Computed values

Crystal  Symmetry  Case  Method  Remark  VBM depth below vacuum [eV]  measured
wurtzite indium phosphide  -  (10-10) face, 14.6 Å film  HSE06@PBE  -  5.5  InP (F-43m): ionisation energy 5.75 eV
ordered Mg<sub>0.5</sub>Zn<sub>0.5</sub>O  P4/mmm  (110) face, 10.6 Å film  LDA  -  4.6  -
α-SnSe  Pnma  sheet, 4 layers  rev-vdW-DF2  -  4.6  SnSe (orthorhombic (GeS-type, Pnma)): ionisation energy 4.92 eV ((100) face, XPS secondary cut-off)
zirconium germanate  Cmmm  (010) face, 13.4 Å film  PBE  -  7.4  -
Mg5CdO6  C2/m  (100) surface, 13.9 Å film  LDA  -  4.8  -
ordered Hf<sub>0.5</sub>Zr<sub>0.5</sub>S<sub>2</sub>  -  sheet  PBEsol  -  6.3  -
ordered Ge<sub>0.5</sub>Si<sub>0.5</sub>O<sub>2</sub>  Cmmm  (010) face, 12.3 Å film  HSE06@PBE  -  9.1  -
brookite titanium dioxide  Pbca  (010) face, 13.9 Å film  PBEsol  -  7.6  TiO2 (anatase, I41/amd): ionisation energy 7.3 eV (valence band maximum relative to vacuum)
ordered W<sub>0.5</sub>Mo<sub>0.5</sub>S<sub>2</sub>  Pmma  sheet, 2 layers  LDA  -  5.7  -
ordered Al<sub>0.25</sub>In<sub>0.75</sub>Se  P1  sheet, 2 layers  LDA  doubtful  5.4  -
KCl  -  (110) film, about 11 Å thick, with Rb for the outermost K  r2SCAN  -  5.8  -
antimony trisulfide  R-3m  sheet, 2 layers  HSEsol  -  5.9  -
ordered Ga<sub>0.5</sub>Al<sub>0.5</sub>P  P3m1  (11-20) face, 7.8 Å film  LDA  -  5.9  -
cadmium arsenide (CdAs)  -  (010) film, about 8 Å thick  HSE06  -  4.9  -
alpha-SnO  P4/nmm  sheet, 5 layers  PBE+D3(BJ)  -  4.2  SnO (P4/nmm): ionisation energy 4.65 eV (film, p-type, measured in air, photoelectron spectroscopy in air)
titanium palladium silicide (TiPdSi<sub>2</sub>)  Pmc2<sub>1</sub>  (010) face, 4.8 Å film  PBEsol  -  4.8  -